HSE06 hybrid DFT predicts that Ca2ClF13P2 [No. 2] has an E_f of -3.1 eV/atom. r²SCAN+rVV10 predicts that HfPbSe3 [No. 62] has a magnetization M of 0.0 μ_B/atom. r2SCAN meta-GGA predicts that MgRhTb [No. 189] (remark: 4f moments left out) has a magnetization M of 0.0 μ_B/atom. r2SCAN meta-GGA predicts that the (100) facet of CaMgSi [No. 62] has an ionisation energy of 2.1 eV. GGA-PBEsol gives Ga4As3P with a thickness of 0.95 µm and a doping concentration of 1 × 10¹⁵ cm⁻³ an energy relative to the constituent binaries of 6.2 meV per atom. GGA-PBE predicts that C15 Laves phase CeRh2 has a volume of 18 Å^3/atom. r²SCAN gives GaP-based alloy (GaAs fraction: 26%, dopant: Be, doping level: 10^17.18/cm³, growth temp.: 900 °C, anion share: 0) a log₁₀(p/cm⁻³) of 17.15, an acceptor energy level of 0.0343 eV and a dopant supersaturation of -0.920 eV. HSE06 hybrid DFT predicts that AlSbO4 [Cmmm] has a theoretical electronic band gap of 3.8 eV. r²SCAN+rVV10 gives the (0001) surface of rhombohedral YOF [R-3m] an ionisation energy of 6.7 eV. DFT-LDA predicts that B2CeIr2 [No. 139] has a volume of 14 Å^3/atom. Experiment gives B2CeIr2 (Fddd) a volume of 15.02 Å³/atom (diffraction). r2SCAN meta-GGA gives BeCaSi [No. 194] a theoretical density of 2.25 g cm⁻³, an energy relative to the most stable decomposition products of 26 meV per atom, an atomization energy per atom of 3.92 eV/atom and a density of states at the Fermi level of 0.20 per eV per atom. r2SCAN meta-GGA predicts that AlCuTe2 [No. 115] has a theoretical electronic band gap of 1.1 eV. In the lab, AlCuTe2 (I-42d) shows a band gap of 2.06 eV.